Simulation summary

GeO$_{3}$Ti, ultrathin sheet / HSE06 / ionization potential: 6.31 eV
As$_{3}$Sn$_{4}$ (R$\bar{3}$m) / PBE / average volume per atom: 26.1 A^3/atom [measured: volume 24.76 Å³/atom (diffraction)]
lanthanum lutetium oxide (P3m1), (11$\bar{2}$0) surface plane, 5.6-Å-thick slab / PBE+D3 (remark: doubtful: it includes the strain energy of another functional's geometry) / surface energy: 1.39 J/m^2
MnSe$_{2}$Zn (P3m1), (11$\bar{2}$0) surface plane, 4.0-Å-thick slab / PBEsol / E$_{vac}$ − E$_{CBM}$: 4.29 eV
GeNi$_{2}$SiSr$_{2}$ (Pmm2), V$_{\mathrm{Ni}}^{0}$ (next to 1 Ge and 2 Si), 24-atom simulation cell, with respect to the elemental phases / SevenNet-0 (machine-learned potential) / formation energy E$_{f}$: 1.18 eV
Sb2WO6 (P-1), Cl substituting for O (site 12 of 12), 1 in 24 / HSE06 (remark: doubtful) / total magnetic moment per cell: 0.000 μ_B / maximum site-projected spin moment: 0.000 μ_B
Al$_{2}$In$_{3}$P$_{4}$Sb (Cm), (010) surface plane, 6.2-Å-thick slab / PET-OMat-S+D3(BJ) (machine-learned potential) / surface energy: 0.83 J/m^2
ordered GaAs$_{0.25}$Sb$_{0.75}$ (P3m1), V$_{\mathrm{Ga}}^{0}$ (site 3 of 4), 32 atoms/cell / PBE / density of states within about 0.4 eV of the Fermi energy: 0.245 states/eV per atom